- BiYO3 [R-3, No. 148]: DFT-LDA volume 14.8 Å³ per atom
- cubic HgF2: r2SCAN meta-GGA volume 14.3 Å³ per atom; vs experiment: volume 14.17 Å³/atom (diffraction)
- Mg5ZnO6 [P-3m1, No. 164], +0.75% biaxial strain in the (0001) plane: r2SCAN meta-GGA volume 9.4 Å³ per atom
- MnPt [Pmma, No. 51]: PET-OMat-S (machine-learned potential) (remark: doubtful: it relaxed to a cell whose proportions differ from the given one's by over 8%) volume 15.2 Å³ per atom; vs experiment: MnPt (P4/mmm): volume 14.66 Å³/atom (diffraction)
- ordered Ga0.8Al0.2Sb [R3m, No. 160]: r2SCAN meta-GGA volume 29.0 Å³ per atom
- In2Ga3As2Sb3 [R3m, No. 160], +0.5% biaxial strain in the (10-10) plane: HSE06 hybrid DFT volume 29.1 Å³ per atom
- Zn3Al3SbAs2Se3 [Cm]: vdW-DF3-opt2 volume 24.0 Å³ per atom
- BaGeF4 [Amm2, No. 38]: DFT (PBEsol) volume 17.8 Å³ per atom
- Mg4Mn3RuAl4 [Immm, No. 71]: DFT (PBEsol) volume 18.1 Å³ per atom
- alpha-N [Pa-3, No. 205], at 3 GPa: MACE-MPA-0+D3(BJ) (machine-learned potential) volume 17.2 Å³ per atom
- MgPb3SnS5 [R3m, No. 160]: r2SCAN+SOC volume 24.3 Å³ per atom
- Ir3Pb2Al [P4/mmm]: r2SCAN+SOC volume 17.2 Å³ per atom
- Mg2ScSn [P4/mmm, No. 123]: rSCAN volume 21.6 Å³ per atom
- HfNiCuIn [F-43m, No. 216]: BLYP volume 16.4 Å³ per atom
- RuIr3 [Pmmm, No. 47]: r2SCAN meta-GGA volume 14.0 Å³ per atom
- Na3Sr3AsSb2 [P-62m]: DFT (PBEsol) volume 29.6 Å³ per atom
- Ba3SrGa4Si4 [P-6m2, No. 187], -2.25% uniaxial strain along [0001]: DFT (PBEsol) volume 24.8 Å³ per atom
- tetragonal LaNbO4: PET-OMat-S (machine-learned potential) volume 14.5 Å³ per atom; vs experiment: LaNbO4 (C2/c): volume 13.85 Å³/atom (diffraction)
- Y2AlSi2 [C2/m, No. 12]: r2SCAN+D3(BJ) volume 20.0 Å³ per atom; vs experiment: Y2AlSi2 (Immm): volume 20.17 Å³/atom (diffraction)
- Ga2AlNAs2 [P3m1, No. 156]: HSE06 hybrid DFT volume 18.9 Å³ per atom
- TiPdS2 [R-3m, No. 166]: AM05 volume 17.3 Å³ per atom
- trigonal Se [P3121, No. 152], +3% biaxial strain in the (0001) plane: r2SCAN+D3(BJ) volume 28.3 Å³ per atom; vs experiment: unstrained Se (P3221): volume 27.10 Å³/atom (diffraction)
- SrPdAs [Cmcm, No. 63]: HSE06 hybrid DFT volume 23.8 Å³ per atom
- BeZnCdTe3 [Cc, No. 9]: SevenNet-l3i5 (machine-learned potential) volume 29.3 Å³ per atom
- TaAs2 [P6422]: DFT-LDA volume 16.1 Å³ per atom
- Ga4NP3 [Amm2]: r2SCAN meta-GGA volume 17.9 Å³ per atom
- TaVCrRu [P4mm]: mBEEF volume 13.7 Å³ per atom
- NbCrMo [Imma, No. 74]: r2SCAN+rVV10 volume 15.4 Å³ per atom
- Sr2ThLi2Se5 [C2/m, No. 12]: r2SCAN+SOC volume 26.4 Å³ per atom
- CdZr3N [Pmmm, No. 47]: GAM volume 19.1 Å³ per atom
- Na2Ti2O5 [C2/m, No. 12]: MACE-MPA-0 (machine-learned potential) volume 14.3 Å³ per atom
- Ga5Al3TeSe7 [P3m1]: rVV10 volume 26.4 Å³ per atom